Li2BaNb2O7 [I4/mmm, no. 139] by SCAN -> mean electron effective mass 0.44 electron masses
Ti2HfVN4 [R3m, no. 160] by RPA@r2SCAN (remark: doubtful: it includes the strain energy of another functional's geometry) -> formation energy -1.57 eV per atom
Cs2NbO3F [I4mm, no. 107] by DFT-r2SCAN -> hole mass (harmonic mean over directions) 1.688 m_e
UCuP2 [P4/nmm, no. 129] by AM05 -> net magnetic moment 0.49 μB per atom [measured: UCuP2 (I4/mmm): saturation moment per atom 0.245 μB (single crystal, magnetisation)]
NbTa2Fe3 [P4/mmm, no. 123] by DFT (LDA) -> lowest optical phonon at the zone centre (negative if imaginary) 73.53 cm⁻¹
Ba2CaNbS6 [C2/m, no. 12] by DFT-PBEsol -> volume 24.7 Å³ per atom
Ti4Ge3O [Cmmm, no. 65] by DFT-r2SCAN -> formation energy -0.85 eV per atom
face-centered cubic Ni by DFT-PBEsol -> elastic constant C12 183.1 GPa, elastic constant C44 148.8 GPa, largest spin moment on one atom 0.653 μB, Poisson's ratio (Hill average) 0.296, longitudinal speed of sound in a polycrystal 6.282 km/s, transverse speed of sound in a polycrystal 3.383 km/s [measured: C12 147.3 GPa (cubic, single crystal, 298 K), C44 118 GPa (fcc, single crystal, 298 K), ordered moment 0.62 μB (for Ni, neutron scattering), Poisson's ratio 0.31 (fcc, 298 K), longitudinal speed of sound 6040 m/s, or 6.04 km/s (298 K), transverse speed of sound 2.99 km/s]
Mn4Fe3Ni [I4/mmm] by rVV10 (remark: without LO-TO splitting) -> highest zone-center phonon frequency 290 cm⁻¹
Sc3As2Te [P63/mmc] by DFT-HSE06 -> density of states within about 0.4 eV of the Fermi level 0.243 states/eV per atom
Pd6SbTe2 [I4mm], -0.5% biaxial strain in the (001) plane by DFT-r2SCAN -> strain normal to the (001) plane 0.618 %
Rb2AuBr7 [I4/mmm, no. 139] by M06-SX -> mean electron effective mass 0.47 electron masses
Na2ZnSnSe4 [I-42m, no. 121], under 1 GPa pressure by DD-RSH-CAM -> computed band gap 2.68 eV
Li4SrAs2 [R-3m, no. 166] by DFT-r2SCAN -> mean electron effective mass 0.41 electron masses
Ti2NbNi3Cu3Al3 [Imm2, no. 44], under 5 GPa pressure by DFT-HSE06 -> computed band gap 0.00 eV
V2AlC [R-3m, no. 166] by DFT-HSE06 (remark: doubtful: it includes the strain energy of another functional's geometry) -> energy relative to the P63/mmc structure 106.9 meV/atom
InGa2 [I4/mmm, no. 139] by DFT-PBEsol -> density of states within about 0.2 eV of the Fermi level 0.373 states/eV per atom, mean Fermi velocity 11.90 10⁵ m/s
YWN3 [R3c] by DFT (LDA) -> computed band gap 1.55 eV
Cs2AgAuS2 [P-6m2] by HSE12 -> mean electron effective mass 0.08 electron masses
InGa3SbAs3 [P1, no. 1], in the InAl3SbAs3 lattice by DFT-r2SCAN -> bulk modulus 61 GPa
GdKSe2 [R-3m], on the lattice of GdTlSe2 by PBEsol+SOC -> largest spin moment on one atom 6.733 μB, largest orbital moment on one atom, in size 0.043 μB
body-centered tetragonal Sn [I4/mmm, no. 139] by DFT-r2SCAN (remark: doubtful) -> elastic constant C33 76.32 GPa
LaRhGa4Si2 [P4/mmm, no. 123], in the LaRhAl4Si2 lattice by DFT-HSE06 -> density of states within about 0.2 eV of the Fermi level 0.233 states/eV per atom, shear modulus (Hill average) 36.02 GPa, Young's modulus (Hill average) 97.11 GPa, elastic constant C11 150.8 GPa, elastic constant C12 90.42 GPa, elastic constant C13 81.11 GPa
ordered Si0.5Sn0.5 [Cm, no. 8] by DFT-r2SCAN -> volume 29.4 Å³ per atom